spinel zinc rhodium oxide, (100) facet by DFT (r2SCAN) (remark: may be polar) -> surface formation energy 1.91 J/m²
Th$_3$Pt$_5$ (P$\bar{6}$2m, No. 189) by DFT (r2SCAN) -> formation energy from the elements -1.32 eV per atom
AlB2-type ZrB2 (P6/mmm) by DFT (r2SCAN) -> net spin moment 0.00 μB per atom
BiMn$_7$O$_{12}$ (C2/m, No. 12), (110) facet by DFT (r2SCAN) -> surface formation energy 1.00 J/m²
BaPd$_2$Pt$_6$HgSi$_8$ (P1, No. 1) by DFT (PBEsol) -> mass per unit volume 10.08 g/cm^3, decomposition energy ΔE$_d$ (compound minus competing phases) 46 meV atom⁻¹, density of states at the Fermi level 0.17 per eV per atom
Ba$_7$PoS$_6$ (R$\bar{3}$, No. 148), neutral S vacancy, S-rich by r²SCAN+rVV10 -> formation energy 4.94 eV
K$_4$IrCuSn$_9$ (P4/nmm, No. 129) by r²SCAN+rVV10 -> net spin moment 0.00 μB per atom
KAu2Sn2 (I4/mmm) by r²SCAN+rVV10 -> net spin moment 0.00 μB per atom
luzonite-type In$_3$GaAs$_4$ (P$\bar{4}$3m, No. 215) by r²SCAN+rVV10 -> elastic shear modulus 32 GPa, Young's modulus E 82 GPa
CuTcO4 (Cmcm) by r²SCAN+U+rVV10 -> elastic shear modulus 22 GPa, Young's modulus E 58 GPa
SnAs$_2$O$_7$ (P2$_1$, No. 4), neutral O vacancy by DFT (r2SCAN) -> change in net spin moment caused by a single vacancy 0.00 Bohr magnetons
Y2Rh2Si (C2/c) by DFT (r2SCAN) -> volume 19.5 A^3/atom
Nb$_8$FeSi$_3$ (P422, No. 89) by DFT (r2SCAN) -> largest local moment 1.80 Bohr magnetons, magnetic polarization J 0.00 T, magnitude of the spin polarisation P at the Fermi energy 0.00 %, energy gain of the FM state over the most stable alternative spin configuration -10 meV per magnetic atom
YNi$_4$Zn$_2$ (I4/mmm, No. 139), (112) facet by DFT (r2SCAN) (remark: on (112), with the saddle 0.04 eV below the gas) -> E$_a$(NH$_3$(g) dissociative adsorption, r2SCAN) 0.00 eV
Cu$_5$MnSe$_4$ (Imma, No. 74), (110) facet by DFT (r2SCAN) -> WF 5.19 eV
HfZrN$_2$ (P6$_3$/mmc, No. 194), (10$\bar{1}$1) facet by DFT (r2SCAN) -> surface formation energy 2.35 J/m²
V$_2$CP$_2$ (P6$_3$/mmc, No. 194) by DFT (PBEsol) -> mass per unit volume 4.87 g/cm^3, decomposition energy ΔE$_d$ (compound minus competing phases) 174 meV atom⁻¹, density of states at the Fermi level 0.24 per eV per atom
ScTi$_{36}$Si$_{17}$N$_{18}$ (P$\bar{6}$m2, No. 187) by DFT (r2SCAN) -> elastic shear modulus 123 GPa, Young's modulus E 302 GPa
K$_7$LiPb$_8$O$_{12}$ (P1, No. 1), neutral Pb vacancy by DFT (r2SCAN) -> change in net spin moment caused by a single vacancy 0.00 Bohr magnetons
LaNi4Si (Cmmm) by DFT (r2SCAN) -> net spin moment 0.00 μB per atom
lithium metagermanate (Li$_2$GeO$_3$) (C2/c, No. 15) by hybrid DFT (HSE06) -> theoretical bandgap 6.47 eV [measured: Li2GeO3 (Cmc21): optical gap = 6.0 eV]
Ca$_2$Zr$_3$O$_8$ (C2/m, No. 12) by DFT (r2SCAN) -> volume 14.3 A^3/atom
K$_6$Li$_4$O$_5$ (P222$_1$, No. 17) by hybrid DFT (HSE06) -> volume 16.6 A^3/atom
MnPd$_{15}$Se$_{31}$I (P1, No. 1) by r²SCAN+rVV10 (remark: the magnetic order is undecided) -> largest local moment 3.89 Bohr magnetons, magnetic polarization J 0.05 T, magnitude of the spin polarisation P at the Fermi energy 64 %, energy gain of the FM state over the most stable alternative spin configuration 4 meV per magnetic atom
LiMnIrSb (F$\bar{4}$3m, No. 216), elements: metals by DFT (r2SCAN) -> formation energy E$_f$ of the most favorable swap defect between two different elements 0.82 eV
LiBa$_{32}$Y$_{16}$O$_{48}$F$_{15}$ (Cm, No. 8) by DFT (r2SCAN) -> formation energy from the elements -3.41 eV per atom
Ca5Y2O8 (Immm) by hybrid DFT (HSE06) -> theoretical minimum direct band gap 4.73 eV
cadmium perrhenate (CdRe$_2$O$_8$) (Pa$\bar{3}$, No. 205), carriers: electrons by hybrid DFT (HSE06) -> m$_e$* (HSE06, lightest direction) 5.56 mₑ, HSE06 electron effective mass along the heaviest direction 5.56 mₑ, assured electron DOS mass m$_{de}$ calculated with the HSE06 hybrid functional 4.07 mₑ, electron Fermi-surface complexity factor calculated with the HSE06 hybrid functional 0.8, assured HSE06 conduction-band complexity factor 0.8, minimum vertical separation between the two lowest conduction bands near the CBM (HSE06) 0.00 eV
RbHf6N8 (P2/m) by DFT (r2SCAN) -> net spin moment 0.00 μB per atom
NaO2 (Pnnm) by DFT (r2SCAN) -> elastic shear modulus 12 GPa, Young's modulus E 33 GPa
Cu$_2$BeSiTe$_4$ (Pc, No. 7) by hybrid DFT (HSE06) -> volume 25.2 A^3/atom
cesium permanganate (CsMnO$_4$) (Pnma, No. 62) by hybrid DFT (HSE06) -> theoretical bandgap 3.45 eV